Computed values

Calculations on Al2Se3 (dialuminum triselenide) in #33 (at p = 1.5 GPa) with DFT (PBEsol) yield a volume per atom of 20.9 Å³ per atom. Measurements on Al2Se3 (Cc) at ambient pressure find a volume of 24.63 Å³/atom (diffraction).
With r2SCAN+D3(BJ)+SOC, we obtain for BaRh2Sn in R-3m a volume per atom of 24.9 Å³ per atom.